KAlF4 in I-4m2, (100) surface, 11.0 Å film
functional: HSE06@PBE
calculated band-gap energy: 8.35 eV

tetragonal Sc2Ni2Sn intermetallic in P4/mbm, (100) slab, t_film = 10.7 Å
functional: PBE
average nearest-neighbor distance: 2.597 Å
geometric slab thickness excluding atomic radii: 9.158 Å
minimum nearest-neighbour distance: 2.481 Å

monoclinic NbAsP in C2/m, neutral arsenic-on-niobium antisite (As_Nb), supercell size: 36 atoms, reference: pure elements
functional: PET-OMAD-S (machine-learned potential)
formation energy: 3.49 eV

monoclinic hafnium vanadium telluride HfVTe4 in P2/m, atomically thin sheet, 2-layer-thick film
functional: PBE
total magnetic moment per atom: 0.23 μ_B/atom

paraguanajuatite (bismuth(III) selenide)
functional: MACE-MPA-0+D3(BJ) (machine-learned potential)
average volume per atom: 28.3 Å^3/atom
experiment: volume 28.38 Å³/atom (diffraction)

LaB6 in Pm-3m, Al substituting for B, 8.33% Al
functional: PBEsol
electronic DOS in a window of about ±0.4 eV centered on the Fermi energy: 0.147 states/eV per atom

monoclinic Sb4Se3Te2S in Cm
functional: PET-MAD-S 1.6+D3(BJ) (machine-learned potential)
average volume per atom: 28.6 Å^3/atom

tetragonal tin silicide Sn3Si in P-4m2
functional: PET-OMat-S (machine-learned potential)
average volume per atom: 32.2 Å^3/atom